When cubic SrCo3O4 (Pm-3m, cubic) is calculated with PET-OMat-S (machine-learned potential), the longitudinal speed of sound in a polycrystal is 6.213 km/s, the transverse speed of sound in a polycrystal is 3.380 km/s and the elastic Debye temperature is 488.8 K.

When pyrochlore Lu2Hf2O7 (Fd-3m) is calculated with PBEsol, the longitudinal speed of sound in a polycrystal is 5.624 km/s, the transverse speed of sound in a polycrystal is 3.144 km/s and the elastic Debye temperature is 448.9 K.

We ran SevenNet-l3i5 (machine-learned potential) on rock-salt InSe (Fm-3m) and found that its longitudinal speed of sound in a polycrystal is 3.369 km/s, its transverse speed of sound in a polycrystal is 1.668 km/s and its elastic Debye temperature is 187.8 K. In experiments on InSe (hexagonal), the Debye temperature is 190 K.

We ran PBEsol on cubic Ca3VS4 (Pm-3m, cubic) and found that its longitudinal speed of sound in a polycrystal is 6.513 km/s, its transverse speed of sound in a polycrystal is 3.890 km/s and its elastic Debye temperature is 468.9 K.

When NaCsGeF6 (F-43m) is calculated with PET-MAD-S 1.6 (machine-learned potential), the longitudinal speed of sound in a polycrystal is 3.436 km/s, the transverse speed of sound in a polycrystal is 1.718 km/s and the elastic Debye temperature is 223.4 K.

When cubic ZnTeO4 (F-43m, cubic) is calculated with PBEsol, the longitudinal speed of sound in a polycrystal is 5.221 km/s, the transverse speed of sound in a polycrystal is 1.624 km/s and the elastic Debye temperature is 185.3 K.

We ran MACE-MPA-0 (machine-learned potential) on cubic perovskite SrTaO3 (Pm-3m) and found that its longitudinal speed of sound in a polycrystal is 5.951 km/s, its transverse speed of sound in a polycrystal is 3.015 km/s and its elastic Debye temperature is 423.7 K.

We ran PET-OMAD-S (machine-learned potential) on simple cubic arsenic and found that its longitudinal speed of sound in a polycrystal is 4.716 km/s, its transverse speed of sound in a polycrystal is 2.645 km/s and its elastic Debye temperature is 325.3 K. As measured, As (rhombohedral, R-3m) has a Debye temperature of 285 K.

When rocksalt stannous sulfide is calculated with PBE, the longitudinal speed of sound in a polycrystal is 4.408 km/s, the transverse speed of sound in a polycrystal is 2.503 km/s and the elastic Debye temperature is 283.9 K. Measurements on SnS (Pnma) find a longitudinal speed of sound of 3715 m/s (ultrasonic pulse echo), a transverse speed of sound of 1701 m/s, or 1.701 km/s (ultrasonic pulse echo) and a Debye temperature of 190 K (effective lattice temperature seen by Sn, high-temperature region, 119Sn Mössbauer recoil-free fraction).

We ran CHGNet 0.3.0 (machine-learned potential) on Ag (Fm-3m) and found that its longitudinal speed of sound in a polycrystal is 3.110 km/s, its transverse speed of sound in a polycrystal is 1.300 km/s and its elastic Debye temperature is 167.1 K. Experiment gives Ag (Fm-3m) a longitudinal speed of sound of 3704 m/s (isotropic, derived from tabulated elastic moduli), a transverse speed of sound of 1.61 km/s (polycrystal, 295 K) and a Debye temperature of 215 K (fcc, 298 K).

When cubic W3Pt (Pm-3m, cubic) is calculated with EAM (force field), the longitudinal speed of sound in a polycrystal is 3.583 km/s, the transverse speed of sound in a polycrystal is 1.545 km/s and the elastic Debye temperature is 200.9 K.

When B2 TiCo is calculated with MACE-MPA-0 (machine-learned potential), the longitudinal speed of sound in a polycrystal is 5.713 km/s, the transverse speed of sound in a polycrystal is 2.495 km/s and the elastic Debye temperature is 354.3 K. Measurements on it find a Debye temperature of 400 K (from elastic constants, quoted from Siethoff).

When L12 ScAl3 (Pm-3m) is calculated with SevenNet-l3i5 (machine-learned potential), the longitudinal speed of sound in a polycrystal is 6.605 km/s, the transverse speed of sound in a polycrystal is 3.431 km/s and the elastic Debye temperature is 440.8 K.

We ran PET-OMat-S (machine-learned potential) on cubic MnFeNi6 (Fm-3m, cubic) and found that its longitudinal speed of sound in a polycrystal is 5.986 km/s, its transverse speed of sound in a polycrystal is 3.278 km/s and its elastic Debye temperature is 487.0 K.

When rocksalt manganese monotelluride is calculated with PET-OMat-S (machine-learned potential) (remark: not the ground state), the longitudinal speed of sound in a polycrystal is 3.514 km/s, the transverse speed of sound in a polycrystal is 1.895 km/s and the elastic Debye temperature is 218.6 K. When MnTe (hexagonal, P63/mmc) is measured, the longitudinal speed of sound is 3.42 km/s (82 K, in 40 kOe magnetic field), the transverse speed of sound is 1.73 km/s (321 K, in 40 kOe magnetic field) and the Debye temperature is 160 K.

We ran MACE-MPA-0+D3(BJ) (machine-learned potential) on cubic perovskite lead(II) zirconate and found that its longitudinal speed of sound in a polycrystal is 5.848 km/s, its transverse speed of sound in a polycrystal is 3.120 km/s and its elastic Debye temperature is 424.0 K.

When cubic LiSrIn3P4 (P-43m, cubic) is calculated with MACE-MPA-0 (machine-learned potential), the longitudinal speed of sound in a polycrystal is 4.307 km/s, the transverse speed of sound in a polycrystal is 1.892 km/s and the elastic Debye temperature is 212.7 K.

When GaP (gallium monophosphide) (at the lattice parameters of InP) is calculated with GFN1-xTB (tight binding), the longitudinal speed of sound in a polycrystal is 4.628 km/s, the transverse speed of sound in a polycrystal is 2.991 km/s and the elastic Debye temperature is 327.1 K. In the lab, unstrained GaP (zincblende, F-43m) shows a Debye temperature of 445 K.

When cubic PbSrRu2O6 (Fm-3m, cubic) is calculated with MACE-MPA-0 (machine-learned potential), the longitudinal speed of sound in a polycrystal is 5.474 km/s, the transverse speed of sound in a polycrystal is 2.537 km/s and the elastic Debye temperature is 363.8 K.

We ran PET-MAD-S 1.6 (machine-learned potential) on Be2C (Fm-3m) and found that its longitudinal speed of sound in a polycrystal is 13.86 km/s, its transverse speed of sound in a polycrystal is 9.488 km/s and its elastic Debye temperature is 1628 K.

When cubic Mo4InSe8 (F-43m, cubic) is calculated with MACE-MPA-0 (machine-learned potential), the longitudinal speed of sound in a polycrystal is 4.214 km/s, the transverse speed of sound in a polycrystal is 2.204 km/s and the elastic Debye temperature is 262.7 K.

We ran PET-OMat-S (machine-learned potential) on cubic BaTaO3 (Pm-3m, cubic) and found that its longitudinal speed of sound in a polycrystal is 5.736 km/s, its transverse speed of sound in a polycrystal is 3.101 km/s and its elastic Debye temperature is 427.0 K.

We ran PBEsol on B20 iron monosilicide and found that its longitudinal speed of sound in a polycrystal is 8.211 km/s, its transverse speed of sound in a polycrystal is 4.786 km/s and its elastic Debye temperature is 717.4 K. Experiment gives it a Debye temperature of 680 K (single crystal, from elastic constants, from measured low-temperature elastic constants).

We ran PET-OMat-S (machine-learned potential) on cubic NbNi4Sn (F-43m, cubic) and found that its longitudinal speed of sound in a polycrystal is 5.088 km/s, its transverse speed of sound in a polycrystal is 2.254 km/s and its elastic Debye temperature is 319.6 K.

We ran EAM (force field) on cubic W6CoCu (Pm-3, cubic) and found that its longitudinal speed of sound in a polycrystal is 5.072 km/s, its transverse speed of sound in a polycrystal is 2.686 km/s and its elastic Debye temperature is 357.1 K.

We ran LDA on cubic RuGe (Pm-3m, cubic) and found that its longitudinal speed of sound in a polycrystal is 5.797 km/s, its transverse speed of sound in a polycrystal is 2.814 km/s and its elastic Debye temperature is 397.6 K.

We ran PET-OMat-S (machine-learned potential) on NbN (Fm-3m) and found that its longitudinal speed of sound in a polycrystal is 6.708 km/s, its transverse speed of sound in a polycrystal is 2.938 km/s and its elastic Debye temperature is 443.4 K. Experiment gives it a Debye temperature of 363 K (calorimetric, heat capacity). Experiment gives NbN (hexagonal epsilon-NbN, P63/mmc) a longitudinal speed of sound of 8.77 km/s (ceramic, 300 K, ultrasonic interferometry) and a transverse speed of sound of 4.91 km/s (ceramic, 300 K, ultrasonic interferometry).

When cubic ScF3 (scandium(III) fluoride) (Pm-3m, cubic) is calculated with PET-OMAD-S (machine-learned potential), the longitudinal speed of sound in a polycrystal is 7.572 km/s, the transverse speed of sound in a polycrystal is 4.018 km/s and the elastic Debye temperature is 527.5 K.

When B2 TaW is calculated with LDA, the longitudinal speed of sound in a polycrystal is 4.637 km/s, the transverse speed of sound in a polycrystal is 2.207 km/s and the elastic Debye temperature is 292.1 K.

We ran MACE-MPA-0 (machine-learned potential) on cubic Nb6HgSn (Pm-3, cubic) and found that its longitudinal speed of sound in a polycrystal is 4.636 km/s, its transverse speed of sound in a polycrystal is 2.572 km/s and its elastic Debye temperature is 320.2 K.

We ran PET-OMat-S (machine-learned potential) on Ga2Al2SbPAs2 (Ama2) and found that its longitudinal speed of sound in a polycrystal is 5.131 km/s, its transverse speed of sound in a polycrystal is 2.977 km/s and its elastic Debye temperature is 339.1 K.

We ran PET-OMat-S (machine-learned potential) on cubic TiGe (F-43m, cubic) (at the lattice parameters of SnGe) and found that its longitudinal speed of sound in a polycrystal is 2.761 km/s, its transverse speed of sound in a polycrystal is 0.307 km/s and its elastic Debye temperature is 33.71 K.